Calculated properties

Within MS2, LaEuVPO8 (I-4m2) is found to have a calculated band-gap energy of 0.00 eV. Within HSE06@PBE, a sheet of WSSe (P-3m1) (4 layers) is found to have a calculated band-gap energy of 1.21 eV. Experimentally, WSSe (P3m1) has an optical gap of 1.84 eV (film, 1 layer, photoluminescence band centre).